Crystal	Space group	Functional	Formation energy per atom [eV atom⁻¹]	expt.
HfZr3B4	Cm	r2SCAN+SOC	-0.74	-
RbICl2	P6_3/mmc	PET-OMat-S (machine-learned potential)	-1.30	RbICl2 (Pnma): formation enthalpy -491.3 kJ/mol (powder, reaction calorimetry with aqueous silver nitrate)
yavapaiite-type BaGeP2O8	-	GGA-PBEsol	-2.43	-
MgZn5S4Se2	P3m1	MACE-MPA-0+D3(BJ) (machine-learned potential)	-0.87	-